Calculated properties

BAl₆N₆As (R3m, rhombohedral) was studied in r2SCAN (remark: without LO-TO splitting), where its highest-frequency Γ mode without LO–TO splitting equals 1122 cm-1.

ordered Mg₀.₅Cd₀.₅O (R3m, rhombohedral) was studied in PBEsol (remark: without LO-TO splitting), where its highest-frequency Γ mode without LO–TO splitting equals 549 cm-1.

Within r2SCAN, In4Al2NAs5 (Pm) (remark: without LO-TO splitting) is found to have a highest-frequency Γ mode without LO–TO splitting of 486 cm-1.

Within r²SCAN+D3(BJ), MgI₂ (R3̄m, rhombohedral) (remark: without LO-TO splitting) is found to have a highest-frequency Γ mode without LO–TO splitting of 265 cm-1.

Within r2SCAN, Sc8Si5C (I-4) (remark: without LO-TO splitting) is found to have a highest-frequency Γ mode without LO–TO splitting of 417 cm-1.

Sr₂OTe (P4/nmm, tetragonal) was studied in PET-OMAD-S (machine-learned potential) (remark: without LO-TO splitting), where its highest-frequency Γ mode without LO–TO splitting equals 396 cm-1.

LiMgHgSb (F4̄3m, cubic) was studied in PBEsol (remark: without LO-TO splitting), where its highest-frequency Γ mode without LO–TO splitting equals 217 cm-1.

FeB-type LaCu was studied in PET-OMAD-S (machine-learned potential) (remark: doubtful: it relaxed to a cell whose proportions differ from the given one's by over 8%; without LO-TO splitting), where its highest-frequency Γ mode without LO–TO splitting equals 244 cm-1.

As measured, AlN (F-43m) has a highest zone-centre phonon of 646 cm⁻¹ (film, infrared spectroscopic ellipsometry). Within PBEsol, AlN (P4₂/mnm, tetragonal) (+2% biaxial strain in the (110) plane) (remark: without LO-TO splitting) is found to have a highest-frequency Γ mode without LO–TO splitting of 778 cm-1.

Within PET-OMat-S (machine-learned potential), HfPd₂Ag (P4/mmm, tetragonal) (remark: without LO-TO splitting) is found to have a highest-frequency Γ mode without LO–TO splitting of 179 cm-1.

Fr2CsBiH2F4 (I4/mmm) was studied in r2SCAN (remark: without LO-TO splitting), where its highest-frequency Γ mode without LO–TO splitting equals 1269 cm-1.

ordered CdS₀.₈Te₀.₂ (R3m, rhombohedral) was studied in r2SCAN (remark: without LO-TO splitting), where its highest-frequency Γ mode without LO–TO splitting equals 292 cm-1.

Within PBEsol, HfTi₂GeO₈ (P2/m, monoclinic) (remark: without LO-TO splitting) is found to have a highest-frequency Γ mode without LO–TO splitting of 805 cm-1.

GaMoO₄F (P4/nmm, tetragonal) was studied in SevenNet-0 (machine-learned potential) (remark: without LO-TO splitting), where its highest-frequency Γ mode without LO–TO splitting equals 943 cm-1.

MgGd₃O (Pm3̄m, cubic) was studied in r2SCAN (remark: not the ground state; without LO-TO splitting), where its highest-frequency Γ mode without LO–TO splitting equals 299 cm-1.

Within r2SCAN, Ca2Ag3Au (R-3m) (remark: without LO-TO splitting) is found to have a highest-frequency Γ mode without LO–TO splitting of 193 cm-1.

Within r2SCAN, In5P2As2Sb (I-4m2) (remark: without LO-TO splitting) is found to have a highest-frequency Γ mode without LO–TO splitting of 306 cm-1.

Sn₃SSe₃Te₂ (P3m1, trigonal) was studied in rVV10 (remark: without LO-TO splitting), where its highest-frequency Γ mode without LO–TO splitting equals 258 cm-1.

Within PBEsol, TiNb₂N₃ (Cm, monoclinic) (remark: without LO-TO splitting) is found to have a highest-frequency Γ mode without LO–TO splitting of 623 cm-1.

ordered MgSe₀.₅Te₀.₅ (I4̄2d, tetragonal) was studied in r2SCAN (remark: without LO-TO splitting), where its highest-frequency Γ mode without LO–TO splitting equals 306 cm-1.

GaAlIn2SbAs3 (Pmm2) was studied in PBEsol (remark: without LO-TO splitting), where its highest-frequency Γ mode without LO–TO splitting equals 328 cm-1.

Within r2SCAN, In₆P₃AsSb₂ (P3m1, trigonal) (remark: without LO-TO splitting) is found to have a highest-frequency Γ mode without LO–TO splitting of 318 cm-1.

Within r2SCAN, SrCaZr₂N₄ (P4mm, tetragonal) (remark: without LO-TO splitting) is found to have a highest-frequency Γ mode without LO–TO splitting of 748 cm-1.

Within r2SCAN, AuCuIn2O4 (P-6m2) (at 4 GPa) (remark: without LO-TO splitting) is found to have a highest-frequency Γ mode without LO–TO splitting of 730 cm-1.

Within HSE06+D3, SeTe₂ (P1, triclinic) (-1% biaxial strain in the (001) plane) (remark: without LO-TO splitting) is found to have a highest-frequency Γ mode without LO–TO splitting of 196 cm-1.

Within PBEsol, CaIrAl₃ (I4mm, tetragonal) (remark: without LO-TO splitting) is found to have a highest-frequency Γ mode without LO–TO splitting of 360 cm-1.

BaSrCa2Sn2 (Pmn21) was studied in r2SCAN (remark: without LO-TO splitting), where its highest-frequency Γ mode without LO–TO splitting equals 180 cm-1.

Mg₄PdIn (I422, tetragonal) was studied in PBEsol (remark: without LO-TO splitting), where its highest-frequency Γ mode without LO–TO splitting equals 266 cm-1.

Ti6Nb3NiPd2 (Cmmm) (+1.12% shear strain between [100] and [001]) was studied in PET-OMat-S (machine-learned potential) (remark: without LO-TO splitting), where its highest-frequency Γ mode without LO–TO splitting equals 252 cm-1.

Cu₃Ir (I4/mmm, tetragonal) was studied in PBEsol (remark: without LO-TO splitting), where its highest-frequency Γ mode without LO–TO splitting equals 246 cm-1.

When CuI (F-43m) is measured, the highest zone-centre phonon is 133 cm⁻¹ (single crystal, 80 K, Raman). Within rVV10, CuI (Cmme, orthorhombic) (remark: without LO-TO splitting) is found to have a highest-frequency Γ mode without LO–TO splitting of 233 cm-1.

Within HSE06+D3(BJ), MgAu2F8 (C2/m) (-1.5% biaxial strain in the (001) plane) (remark: without LO-TO splitting) is found to have a highest-frequency Γ mode without LO–TO splitting of 649 cm-1.